Simulation summary

At the RPBE level, tetragonal RhCoAl2 [P4/mmm, tetragonal] (ε_[100] = -0.75%, uniaxial) shows a lowest zone-centre optic mode frequency (negative when imaginary) of 162.8 cm^-1.
According to DFT-PBE, orthorhombic Li2Rh2NiSi2 [Pbam, orthorhombic] has an average volume per atom of 13.5 Å³/atom.
According to MACE-MPA-0 (machine-learned potential), Nb3AlC2 [P63/mmc] (-0.5% uniaxial strain along [0001]) has an E(ε) − E(0) of 0.300 meV/atom and a tension-positive uniaxial stress of -1.392 GPa.
According to DFT-PBEsol, BaTaO3 [Pm-3m] has an average volume per atom of 13.6 Å³/atom.
According to DFT-PBEsol, Pb2SnTiO6 [P4mm] (at 12 GPa) has an average volume per atom of 12.1 Å³/atom.
At the DFT (r2SCAN) level, tetragonal Pb2TiCrO6 [P4/mmm, tetragonal] shows a density of electronic states g(E) within roughly 0.2 eV on either side of the Fermi level of 0.287 states/eV per atom, a DOS spin polarization near EF of 99.91 % and a max. atomic spin moment ms of 2.009 μ_B.
According to AM05, monoclinic Ti2W3 [C2/m, monoclinic] has a formation energy from the elements of -0.05 eV per atom.
At the PBE+D3(BJ) level, InS [Fm-3m] (on the lattice of InSe) shows a density of electronic states g(E) within roughly 0.2 eV on either side of the Fermi level of 0.551 states/eV per atom.
At the DFT-PBE level, tetragonal TeMoO6 [P4/mmm, tetragonal] (at 3 gigapascals) (remark: doubtful: the average over energy may be far from the value at the Fermi level itself, and can even change the other way) shows a density of electronic states g(E) within roughly 0.2 eV on either side of the Fermi level of 0.098 states/eV per atom.
According to DFT-PBEsol, trigonal Ta2WCN2 [P3m1, trigonal] has a mass per unit volume of 15.32 g/cc, an average nearest-neighbour interatomic distance of 2.192 angstrom, a unit cell dimension a of 2.920 angstrom, a c-axis length of 8.597 angstrom and a ⟨d⟩ from the W site to its 6 NNs of 2.177 angstrom.
At the PBE+D3(BJ) level, rhombohedral Zn2BiBr [R3m, rhombohedral] shows a formation energy from the elements of -0.10 eV per atom.
At the DFT-PBE level, ZnAl2Se4 [Ama2] shows an average volume per atom of 24.9 Å³/atom. Measurements on ZnAl2Se4 (I-4) find a volume of 23.58 Å³/atom (diffraction).